Compound; Symmetry; System; Theory; Remark; Result; observed
AlCo2Pd2Ti2Zn; P-4m2, no. 115; -; MS0; -; density of states within about 0.2 eV of the Fermi energy 0.422 states/eV per atom; -
Co2Ge3La2PbSi2; Cm, no. 8; -; LDA; -; density of states within about 0.4 eV of the Fermi energy 0.385 states/eV per atom; -
HfNbSe2Te2; P3m1, no. 156; -; HSE06; -; density of states within about 0.2 eV of the Fermi energy 0.439 states/eV per atom; -
BrCN; P4/nmm, no. 129; at 1.5 GPa; vdW-DF3-opt1; -; atomic volume 19.0 Å³ per atom; -
ClCr2ISe2; Pmm2, no. 25; +2% biaxial strain in the (001) plane; PBEsol+DMFT; -; theoretical E_gap 0.61 eV; -
antifluorite magnesium stannide; -; -; PET-OMat-S (machine-learned potential); without LO-TO splitting; highest-frequency Γ mode without LO–TO splitting 205 1/cm; highest zone-centre phonon 221 cm⁻¹ (antifluorite, ceramic, 300 K, Raman spectroscopy)
C2Ge2Si; C2/m, no. 12; -; r²SCAN; -; atomic volume 13.7 Å³ per atom; -
Rb2CaMgAs2; P-4m2; -; vdW-DF3-opt2; -; theoretical E_gap 1.08 eV; -
BaLaNiO6Sb; Cm, no. 8; at 4 GPa; PBE0-1/3; -; theoretical E_gap 5.94 eV; -
Cd7BeS6Se2; P3m1; +1% biaxial strain in the (11-20) plane; PBEsol; -; theoretical E_g^dir 0.559 eV; -
S4Sr3Zn; P4/mmm, no. 123; -; PBEsol; -; "harmonic mean of the directional hole effective masses 0.743 m_0; Voigt–Reuss–Hill shear modulus 32.58 GPa; polycrystalline Young's modulus (Hill) 81.70 GPa; stiffness matrix element C11 94.18 GPa; stiffness matrix element C12 42.12 GPa"; -
MnNi4P3Y2; P-4m2, no. 115; -; r²SCAN; -; magnetization M 0.39 μB/atom; -
CaCdCl6In2; R3, no. 146; -; HSE12; -; theoretical E_gap 4.64 eV; -
BeSe2TeZn2; P3m1, no. 156; -; r²SCAN; -; E_f -0.71 eV/atom; -
Ag2CaCl4; C2/m, no. 12; -; PET-OMAD-S (machine-learned potential); -; "Voigt–Reuss–Hill shear modulus 7.56 GPa; polycrystalline Young's modulus (Hill) 20.52 GPa; Poisson's ratio (Hill) 0.357; longitudinal sound velocity v_l (polycrystalline) 3.000 km/s; transverse sound velocity v_t of the polycrystalline aggregate 1.416 km/s; Debye temperature from elastic constants 162.2 K"; -
Ni4CuSn; C2/m; -; r²SCAN; doubtful: it includes the strain energy of another functional's geometry; E_f -0.02 eV/atom; -
Cr2GaN; R3m, no. 160; -; HSE06; -; theoretical E_gap 0.00 eV; -
Ag4Zn3; I4/mmm; -; r²SCAN; -; "unit-cell parameter a 2.988 Å; c-axis lattice parameter 24.85 Å; ρ_calc 9.394 g/cc; mean NN distance 2.697 Å"; -
CsCl-type cesium bromide; Pm-3m, no. 221; -; DD-r2SCANH; -; theoretical E_gap 7.12 eV; band gap 7.3 eV (CsCl type, mostly low-temperature values)
Fe5MnPd2; Pmmm, no. 47; +2% biaxial strain in the (001) plane; r2SCAN-L; -; magnetization M 2.31 μB/atom; -
La4AsTe7; P-4m2; -; r²SCAN; without LO-TO splitting; highest-frequency Γ mode without LO–TO splitting 157 1/cm; -
IrLa4PdSn8; Cm, no. 8; -; vdW-DF-cx; doubtful: it includes the strain energy of another functional's geometry; E_f -0.70 eV/atom; -
Cd6S2Se3Te; Pm, no. 6; -0.8% uniaxial strain along [001]; PBEsol+D3; -; electron band mass 0.07 m_0; -
Ga8TeSe4S3; P3m1; -2.4% biaxial strain in the (0001) plane; r2SCAN+D3(BJ); -; theoretical E_gap 0.38 eV; -
1T-niobium disulphide; P-3m1, no. 164; +2.4% uniaxial strain along [1-100]; GFN1-xTB (tight binding); -; "density of states within about 0.2 eV of the Fermi energy 1.143 states/eV per atom; average Fermi velocity 2.007 10⁵ m/s; strain energy per atom 2.516 meV/atom; tension-positive uniaxial stress 1.958 GPa"; -
AgCuHgZrS4; I-4; -; PET-OMAD-S (machine-learned potential); -; "stiffness matrix element C44 17.65 GPa; Poisson's ratio (Hill) 0.406; longitudinal sound velocity v_l (polycrystalline) 3.948 km/s; transverse sound velocity v_t of the polycrystalline aggregate 1.569 km/s; Debye temperature from elastic constants 188.7 K"; -
NbPtS2SeTe; P1, no. 1; P1 order with 60% unlike pairs; PET-OMAD-S (machine-learned potential); doubtful: it includes the strain energy of another functional's geometry; E_f -0.59 eV/atom; -
AgAlCuTi; F-43m, no. 216; on the lattice of ScAgCuAl; PET-OMat-S (machine-learned potential); -; B_0 88 GPa; -
Cu2Ti2VZr3; C2, no. 5; -; PET-OMat-S (machine-learned potential); -; B_0 101 GPa; -
zinc metasilicate (ZnSiO3); Ibam, no. 72; -; r²SCAN; -; mean long-wavelength refractive index 1.602; ZnSiO3 (amorphous): refractive index 1.65 (at 589 nm)
GeS2; I-42d; -3% uniaxial strain along [001]; SCAN; -; theoretical E_g^dir 3.160 eV; -
Al2As8Ga5In; C2, no. 5; at 4.5 GPa; PBEsol; -; atomic volume 22.0 Å³ per atom; -